DFT results

Q: What does MACE-MPA-0 (machine-learned potential) give for Co2Mn4Pd2Pt (C2/m)?
A: The volume is 14 Å³/atom.

Task: estimate the r2SCAN+rVV10 result for a (110) slab of MoNiPdPt (P4mm) (3.8 Å film).
Answer: density of states within about 0.2 eV of the Fermi level 1.236 states/eV per atom

Task: estimate the DFT (PBEsol) result for a (111)-cut slab of Br6Fr2W (about 12 Å thick (on the ordered crystal's own axes), with I for the outermost Br).
Answer: theoretical band gap 0.0 eV

Q: What does HSE06 hybrid DFT give for Si at the C position in COTi2 (I41/amd) (1 in 8)?
A: The substitution energy is 4.5 eV.

Task: estimate the r2SCAN+rVV10 result for the (001) surface of NaMoF6 (Fm-3m) (4.2 Å film).
Answer: largest spin moment on one atom 0.591 μB

Q: What does DFT (PBEsol) give for S at the Se position (site 1 of 3) in a sheet of Se3TeW2 (8.33% S) (remark: doubtful)?
A: The ionization energy is 5.0 eV.

Q: What does rev-vdW-DF2 give for a neutral S vacancy defect (site 2 of 2) in Cd3S4Se2Zn3 (P-4m2) (24-atom cell, from the pure elements) (remark: doubtful: it includes the strain energy of another functional's geometry)?
A: The defect formation energy is 2.7 eV.

Q: What does DFT (PBEsol) give for a (110) slab of B2 GaRh (10.6 Å film)?
A: The work function is 4.9 eV.

Q: What does DFT (PBEsol) give for a (010) slab of Mo2N3 (Cm) (17.1 Å film)?
A: The surface energy is 2.6 J/m2.

Task: estimate the r2SCAN+D3(BJ)-ATM result for the (100) surface of CaAg2SnS4 (I-42m) (9.2 Å film).
Answer: ionization energy 5.8 eV

Q: What does PET-OMat-S+D3(BJ) (machine-learned potential) give for MoSSe2TeW (Cm)?
A: The shear modulus (Hill average) is 30.45 GPa, the Young's modulus (Hill average) is 76.07 GPa, the highest zone-centre vibration of the computed cell is 389.2 cm⁻¹, the energy of mixing from WMoSSe3 and WMoSTe3 in the Pm structure is -0.859 meV/atom and the Poisson's ratio (Hill average) is 0.249.

Q: What does SCAN+rVV10 give for PPdSr (P213)?
A: The density of states within about 0.4 eV of the Fermi level is 0.369 states/eV per atom.

Task: estimate the r2SCAN meta-GGA result for AgSb4Sn5 (I4/mmm).
Answer: volume 28 Å³/atom

Q: What does r2SCAN meta-GGA give for In at the Mg position (site 1 of 3) in Ga2Mg6Sr (P4/mmm) (1 in 24)?
A: The density of states within about 0.4 eV of the Fermi level is 0.359 states/eV per atom.

Task: estimate the r2SCAN+SOC result for Pd at the Ru position (8-fold site) in Ru5Si4W (P4/mmm) (20% Pd) (remark: doubtful).
Answer: density of states within about 0.4 eV of the Fermi level 0.343 states/eV per atom

Q: What does DFT-LDA give for CsKNa2TeSe (Pm) (remark: doubtful: it includes the strain energy of another functional's geometry)?
A: The energy of formation is -1.1 eV/atom.

Task: estimate the MS-B86bl result for Nb2Pd2Pt (Cmcm) (remark: doubtful: it includes the strain energy of another functional's geometry).
Answer: energy of mixing from Nb2Pt3 and Nb2Pd3 in the I4/mmm structure 18.75 meV/atom

Task: estimate the DFT (PBEsol) result for a (110) slab of InMg3Pd2 (P4/mmm) (4.4 Å film).
Answer: work function 3.9 eV

Q: What does MACE-MPA-0 (machine-learned potential) give for Al4IrNiRh2 (R-3m) (remark: without LO-TO splitting)?
A: The top optical phonon is 327 cm-1.

Q: What does DFT (PBEsol) give for Ta2V4RhNi (Pm)?
A: The bulk modulus is 224 GPa.

Task: estimate the r2SCAN meta-GGA result for S at the P position in C3N3P2Ti8 (P-3m1) (25% S).
Answer: lattice constant a 3.097 Å, lattice constant c 21.22 Å, mean distance from the doped site to its 6 nearest neighbours 2.486 Å and change in volume per atom -0.082 %

As measured, LaRbS2 (R-3m) has a band gap of 3.84 eV (doped, band edge in photoluminescence excitation).
Q: What does evGW@r2SCAN give for LaRbS2 (R-3m)?
A: The theoretical widest gap near the Fermi level is 5.243 eV and the theoretical gap between filled and empty levels is 5.243 eV.

Task: estimate the HSE06 hybrid DFT result for a neutral interstitial C atom in Mo2V (I4/mmm) (27-atom cell).
Answer: density of states within about 0.4 eV of the Fermi level 0.391 states/eV per atom

Task: estimate the r2SCAN meta-GGA result for a neutral S-on-Au antisite defect in AuC2SV4 (P-6m2) (32-atom cell).
Answer: mean outward shift of the defect site's first shell of neighbours -0.020 Å and largest shift of a host atom 0.070 Å